Computed values

r²SCAN-L predicts that monoclinic Pb7Bi4Se13 (C2/m, #12) has a theoretical band gap E_g of 0.84 eV. In the lab, Pb7Bi4Se13 (C2/m) shows an optical gap of 0.23 eV (at an unstated temperature, by diffuse reflectance).

LC-ωPBE predicts that β-AgI (P63mc) (on the r2SCAN+rVV10 structure) has a theoretical band gap E_g of 7.26 eV. Experimentally, AgI (P63mc) has a band gap of 2.8 eV (wurtzite, 300 K).